Simulation summary

Compound  Symmetry  System  measured  Method  Calculated largest energy gap near the Fermi level [eV]  Calculated HOMO-LUMO gap [eV]
SrGa2B2O7  Cmcm, no. 63  -  -  DD-r²SCANH  7.917  7.917
rubidium copper oxide RbCuO2  C2/c, no. 15  -  -  DSH  5.479  5.479
ordered In0.25Ga0.75Sb  P3m1, no. 156  Al replacing In, 1 out of 4  undoped In0.25Ga0.75Sb (alloy, F-43m): band gap = 0.5 eV (polycrystal, 300 K, electrical and optical)  LAK  0.317  0.317
GeS  -  sheet  -  HISS  3.601  3.601
Cd2OSe  Pnma  -  -  HSE06 hybrid DFT  0.482  0.482
lanthanum copper oxide LaCuO2  P63/mmc, no. 194  Lu replacing La, 1 out of 8  -  DFT (PBEsol)  2.368  2.368
perovskite zinc metagermanate  Pnma, no. 62  S replacing O (4-fold site), 1 out of 24  -  r2SCAN meta-GGA  2.180  2.180
W3MoS8  P-6m2  neutral W-on-Mo antisite, 48-atom cell  Mo0.25W0.75S2 (alloy, P63/mmc): optical gap = 1.9 eV (1 layer, reflectance contrast at room temperature)  rev-vdW-DF2  0.896  0.896